Simulation summary

ThCl2F2 (space group C2/m) by r²SCAN+rVV10 -> V/N 21.1 Å^3/atom
TiMnAs (space group P-62m) by r²SCAN -> V/N 14.7 Å^3/atom
CaAlSiH (space group P3m1) by GGA-PBE -> V/N 17.5 Å^3/atom
NaNbO2 (space group P63/mmc) by r²SCANh -> V/N 10.8 Å^3/atom; vs observed: volume 11.01 Å³/atom (diffraction)